Within GFN1-xTB (tight binding), cubic indium(III) nitride (F-43m) (biaxial ε∥ = -0.8%, (001) plane) is found to have a cell volume per atom of 17.3 Å3/atom. When unstrained InN (P63mc) is measured, the volume is 15.39 Å³/atom (diffraction). YNiBi (F-43m) (on the lattice of YPtBi) was studied in WC, where its magnetic moment equals 0.00 μ_B/atom. Within PW91, tetragonal SnBaO2S (P4/mmm) is found to have a calculated band gap of 0.00 eV. rhombohedral ordered Si0.5Sn0.5 (R-3m) was studied in LAK, where its calculated band gap equals 0.76 eV. Within DFT (PBE), cubic Co2Nb4C (Fd-3m) is found to have a cell volume per atom of 14.3 Å3/atom. Within HSE06 hybrid DFT, baddeleyite-type titania (P21/c) (external pressure of 16 GPa) is found to have a calculated band gap of 3.79 eV. When TiO2 (anatase, I41/amd) at ambient pressure is measured, the band gap is 3.21 eV (indirect). WTiO4 (Cmmm) was studied in vdW-DF-C09, where its formation energy per atom equals -2.72 eV/atom. Within HSE06@PBE, orthorhombic yttrium orthoaluminate (Pnma) is found to have a calculated smallest direct gap of 7.700 eV.